First-principles data

Task: estimate the DFT-PBE result for TlCdI3 (space group Pnma).
Answer: mean atomic volume 40 A^3/atom

Q: What does DFT-r2SCAN give for Li2PO2N (space group Cmc21)?
A: The E$_{f}$ is -2.1 eV per atom.

Task: estimate the DFT-r2SCAN result for TaIrB4 (space group Pmma).
Answer: B$_{0}$ 290 GPa

Q: What does r2SCAN+rVV10 give for W2Te3S (space group Pm)?
A: The mean atomic volume is 24 A^3/atom.

Q: What does DFT-r2SCAN give for hexagonal Sn$_{5}$Mn$_{6}$TiGe (space group P6mm)?
A: The mean atomic volume is 18 A^3/atom.

Q: What does DFT-PBE give for Cs5GdS4 (space group R3)?
A: The net magnetic moment μ is 0.7 μB/atom.

Q: What does DFT-r2SCAN give for orthorhombic Fe$_{2}$SiP (space group Pmn2$_{1}$) (NM calculation)?
A: The crystallographic density D$_{x}$ is 6.41 g/cc, the cohesion energy is 4.63 eV per atom and the density of states at the Fermi level is 0.42 per eV per atom.

Task: estimate the DFT-r2SCAN result for Ba2Sc2O5 (space group Ima2).
Answer: shear modulus G 51 GPa and Young's modulus 131 GPa

Q: What does DFT-r2SCAN give for Sc4Ir7Si6 (space group Im-3m)?
A: The E$_{f}$ is -1.1 eV per atom.

Q: What does r2SCAN, on the structure from HSE06, of the electrons alone, at long wavelengths give for rhombohedral NaPS$_{3}$ (space group R$\bar{3}$)?
A: The refractive index n (r2SCAN) is 2.628 and the r²SCAN-calculated refractive index anisotropy Δn is 0.833.

Q: What does DFT-r2SCAN give for monoclinic MnCu$_{3}$O$_{5}$ (space group C2/m)?
A: The mean atomic volume is 10 A^3/atom.

Task: estimate the DFT-PBE result for MnCo3C (space group Pm-3m).
Answer: net magnetic moment μ 1.3 μB/atom

Q: What does r2SCAN+rVV10 give for BiCuSeCl2 (space group Cmcm)?
A: The net magnetic moment μ is 0.0 μB/atom.

Q: What does r2SCAN+D4 give for triclinic AsNF$_{8}$ (space group P1)?
A: The mean atomic volume is 14 A^3/atom.

Task: estimate the r2SCAN+rVV10 result for orthorhombic CuCoO$_{4}$H$_{2}$ (space group Pmc2$_{1}$).
Answer: mean atomic volume 8 A^3/atom

Task: estimate the DFT-PBE result for monoclinic Eu$_{2}$CN$_{2}$Cl$_{2}$ (space group C2/m).
Answer: mean atomic volume 21 A^3/atom
Measurements on it find a volume of 20.79 Å³/atom (diffraction).